compound & space group & case & measured & functional & remark & result \\
\hline
Ba2Ag4InSi3 & P-4m2 & - & - & r²SCAN & - & volume 23.0 Å³ per atom \\
SiBiS & C2/m & - & - & rev-vdW-DF2 & - & heat of formation -0.25 eV atom⁻¹ \\
C$_{8}$H$_{9}$FN$_{2}$O$_{3}$ & P$\bar{1}$ & - & - & r2SCAN+D3(BJ) & - & volume 8.8 Å³ per atom \\
BaAgPSe$_{4}$ & I$\bar{4}$ & with the lattice vectors of BaAgPS$_{4}$ & - & PBEsol & doubtful: it relaxed to a cell whose proportions differ from the given one's by over 8% & reciprocal of the direction-averaged inverse hole effective mass 1.823 m₀; median ħω of optical transitions 4.273 eV \\
SrAu$_{3}$Ga & I4mm & - & - & PBEsol & - & unit cell dimension a 4.505 angstrom; ρ$_{calc}$ 11.53 g/cc; average nearest-neighbor distance 2.673 angstrom \\
CuAu-type NbIr & - & uniaxial strain ε = +2% along [001] & - & r²SCAN & - & R at 589 nm 55.85 %; index of refraction n for 193 nm light 1.289; imaginary refractive index (193 nm) 2.821 \\
LiCd$_{2}$GaTe$_{4}$ & I$\bar{4}$ & - & - & MACE-MPA-0 (machine-learned potential) & - & volume 33.5 Å³ per atom \\
NiTiO$_{3}$ & R3 & - & - & SevenNet-0 (machine-learned potential) & - & G$_{H}$ 57.20 GPa; Young's modulus E in the Hill approximation 150.2 GPa; energy relative to the R32 ordering with 88% unlike pairs 19.30 meV per atom; polycrystalline Poisson's ratio ν (Hill average) 0.313; longitudinal acoustic velocity (polycrystalline average) 6.545 km/s; transverse elastic wave velocity in the polycrystal 3.415 km/s \\
KHI$_{2}$ & R$\bar{3}$m & - & - & HSE06 & - & heat of formation -0.86 eV atom⁻¹ \\
NbAu2 & P6/mmm & -1.5% biaxial strain in the (11-20) plane & unstrained NbAu2 (P6/mmm): volume 16.69 Å³/atom (diffraction) & r²SCAN & - & volume 16.9 Å³ per atom \\
hexagonal diamond Si & - & - & Si (Fd-3m): volume 20.02 Å³/atom (300 K, diffraction) & LDA & - & volume 19.8 Å³ per atom \\
HfV5Cr2 & I4/mmm & - & - & r²SCAN & - & heat of formation 0.24 eV atom⁻¹ \\
C14H8Se2 & P21/c & - & volume 12.07 Å³/atom (298 K, diffraction) & rVV10 & - & volume 11.5 Å³ per atom \\
Ge$_{2}$SeTe & Cm & - & - & LDA & - & computed band gap 0.58 eV \\
InAl$_{2}$C & P6$_{3}$/mmc & - & - & r²SCAN & - & ρ$_{calc}$ 5.092 g/cc; average nearest-neighbor distance 2.319 angstrom; unit cell dimension a 3.126 angstrom; unit-cell parameter c 13.94 angstrom; average of the 12 shortest interatomic distances from the In site 3.087 angstrom \\
Mo$_{2}$SSe$_{3}$ & P3m1 & under biaxial strain of -3% in the (0001) plane & - & r2SCAN+D3(BJ) & without LO-TO splitting & ω$_{max}$(Γ) 452 1/cm \\
PbZnOTe & P6$_{3}$mc & - & - & TM & doubtful: the cell isn't fully relaxed & computed band gap 1.27 eV \\
C4H4N6S2 & C2/c & at 8 GPa & - & rVV10 & - & minimum optical phonon frequency ω$_{min}$ at the Γ point (imaginary modes negative) 65.15 1/cm \\
X2-Y$_{2}$SiO$_{5}$ & - & +2% biaxial strain in (001), no Poisson relaxation & unstrained Y2SiO5 (C2/c): optical gap 6.69 eV (8 K) & r2SCANh & - & computed band gap 6.09 eV \\
NaAg$_{2}$GeSi & I4mm & with the lattice vectors of SrAg$_{2}$GeSi & - & r²SCAN & - & near-Fermi-level density of states (DOS, window half-width ≈ 0.2 eV) 0.444 states/eV per atom \\
FeMnO$_{3}$ & P2$_{1}$/m & - & FeMnO3 (bixbyite, Ia-3): density 5.032 g/cm³ (X-ray) & PBEsol & - & ρ$_{calc}$ 5.170 g/cc; average nearest-neighbor distance 1.928 angstrom; unit cell dimension a 5.204 angstrom; b 2.872 angstrom; unit-cell parameter c 6.963 angstrom; β angle of the conventional unit cell 101.4 deg \\
CaV$_{2}$O$_{6}$ & P$\bar{3}$1m & - & - & r²SCAN & - & reciprocal of the direction-averaged inverse hole effective mass 1.502 m₀ \\
CdZn$_{7}$O$_{8}$ & P3m1 & under biaxial strain of -2% in the (11$\bar{2}$0) plane & - & MACE-MPA-0 (machine-learned potential) & - & volume 12.7 Å³ per atom \\
TiRuNi$_{3}$Al$_{3}$ & Amm2 & uniaxial strain ε = -0.8% along [100] & - & PBEsol & - & volume 12.4 Å³ per atom \\
LaHgGa$_{2}$Al$_{4}$ & P4/mmm & - & - & MACE-MPA-0 (machine-learned potential) & doubtful: it relaxed to a cell whose proportions differ from the given one's by over 8% & G$_{H}$ 26.13 GPa; Young's modulus E in the Hill approximation 69.93 GPa; c$_{11}$ 104.4 GPa; c$_{12}$ 39.96 GPa; c$_{13}$ 66.51 GPa; c$_{33}$ 97.71 GPa \\
Sr2LaRuO6 & #123 & - & - & SevenNet-0 (machine-learned potential) & - & heat of formation -2.14 eV atom⁻¹ \\
Mo$_{3}$AlC$_{2}$ MAX phase & - & - & - & PET-OMat-S (machine-learned potential) & - & B$_{0}$ 210 GPa \\
ZrTaSn$_{2}$Se$_{8}$ & P2/m & - & - & rev-vdW-DF2 & - & heat of formation -0.67 eV atom⁻¹ \\
V$_{4}$AuAlB$_{2}$ & P$\bar{6}$m2 & - & - & RPA@r2SCAN & - & heat of formation -0.27 eV atom⁻¹ \\
MoPt$_{3}$ & P6$_{3}$/mmc & - & - & vdW-DF-cx & - & computed band gap 0.00 eV \\
BaSc2Te4O12 & P-1 & - & - & PBEsol & - & volume 16.5 Å³ per atom \\
CaCoF$_{5}$ & Immm & - & - & r²SCAN & - & net magnetic moment μ 0.00 μ_B/atom \\